Computed values

- zinc-blende AlSb: PBE+D3(BJ) mean atomic volume 29.0 Å³ per atom [lab value: volume = 28.86 Å³/atom (diffraction)]
- Ni₂CuZn₃ (P4/mmm): RPBE average DOS within approximately ±0.2 eV of the Fermi level 0.424 states/eV per atom
- GeS (Fm3̄m): RPBE (remark: doubtful: the gap is so narrow that the bands may be crossed or inverted) theoretical band gap E_g 0.08 eV [lab value: GeS (orthorhombic layered alpha-GeS, Pnma): band gap = 1.56 eV (300 K, optical absorption)]
- CuNi₃O₂F₆ (P2₁/c): PBE+U formation energy from the elements -1.73 eV per atom
- Li₄AgCuBi₂ (R3m): PET-OMat-S (machine-learned potential) lowest zone-center optical phonon frequency (negative if imaginary) 31.99 1/cm
- CaZrC₄ (P1̄), 50% unlike-species pairs, P1̄ ordering: LDA average DOS within approximately ±0.4 eV of the Fermi level 0.231 states/eV per atom
- PdPt₂Si₃ (P4mm), in the unit cell of PdNi₂Si₃: LDA average nearest-neighbour interatomic distance 2.333 angstrom, ⟨d⟩ from the Pt site to its 10 NNs 2.544 angstrom
- In₂NiSn (Fm3̄m): PBE (remark: without LO-TO splitting) highest optical phonon frequency at Γ 111 1/cm
- Mo₃FeN₄ (P2/m), uniaxial strain ε = -3% along [010]: PBE lattice parameter a 4.998 angstrom, unit cell dimension b 2.759 angstrom, c lattice constant 5.618 angstrom, mass density 8.568 g/cm³, average nearest-neighbour interatomic distance 2.136 angstrom, shortest bond length from N to its first coordination sphere 2.127 angstrom
- ordered Cd₀.₂₅Zn₀.₇₅O (Pm), biaxial ε_∥ = -1.5%, (001) plane: PBE theoretical band gap E_g 0.30 eV [lab value: Cd0.25Zn0.75O (alloy, P63mc): band gap = 2.46 eV (film, near-band-edge luminescence)]
- Zn7S2Se5 (R3m): PBE lattice parameter a 3.998 angstrom, c lattice constant 68.58 angstrom, mass density 4.810 g/cm³, average nearest-neighbour interatomic distance 2.431 angstrom, shortest bond length from Zn to its first coordination sphere 2.358 angstrom, maximum first-shell Zn–neighbour separation r_max 2.486 angstrom
- YTiO₃ (R3̄c): PBEsol mass density 5.415 g/cm³, average nearest-neighbour interatomic distance 2.042 angstrom, lattice parameter a 5.531 angstrom, c lattice constant 12.83 angstrom, ⟨d⟩ from the Ti site to its 6 NNs 2.000 angstrom
- ordered Sn₀.₅Ge₀.₅Se, sheet, uniaxial strain of +3.2% in the sheet plane, transverse to the shortest primitive vector: PBEsol lowest zone-center optical phonon frequency (negative if imaginary) 59.88 1/cm
- ordered Ga₀.₅Al₀.₅N (P3m1), 50% unlike-species pairs, P3m1 ordering: PET-MAD-S 1.6 (machine-learned potential) mean atomic volume 10.9 Å³ per atom
- ReSTe (R3m), pressure: 6 GPa: PBEsol average DOS within approximately ±0.2 eV of the Fermi level 0.664 states/eV per atom, Fermi-surface average of v_F 3.707 10⁵ m/s
- ordered Si₀.₅Ge₀.₅ (P3m1), uniaxial strain ε = -1% along [0001]: Tersoff (force field) mean atomic volume 21.1 Å³ per atom
- CaHfH₆ (R3̄m): rSCAN (remark: doubtful: it includes the strain energy of another functional's geometry) formation energy from the elements -0.37 eV per atom
- FeCoNi (I4mm): EAM (force field) mean atomic volume 11.2 Å³ per atom
- ordered W₀.₇₅Mo₀.₂₅O₃ (P4/mmm), ε_biax = +2.4% in the (110) plane, all other strains zero: r2SCAN E_strained − E_unstrained 26.19 meV per atom, mean biaxial stress (tension positive) 12.42 GPa
- ordered Ge₁.₅Si₁.₅N₄ (P6̄), uniaxial strain ε = +0.5% along [0001]: PBEsol E_strained − E_unstrained 0.390 meV per atom, uniaxial normal stress (compression negative) 2.110 GPa
- SrZrCo₄Ge₄ (C2/m): PBEsol formation energy from the elements -0.47 eV per atom
- CoPt (Pm3̄m): PBEsol (remark: without LO-TO splitting) highest optical phonon frequency at Γ 208 1/cm
- PbBi (C2/m), uniaxial strain ε = -1% along [100]: PBEsol average DOS within approximately ±0.2 eV of the Fermi level 0.547 states/eV per atom
- CdZnSnO4 (Imma): MACE-MPA-0 (machine-learned potential) lowest zone-center optical phonon frequency (negative if imaginary) 55.53 1/cm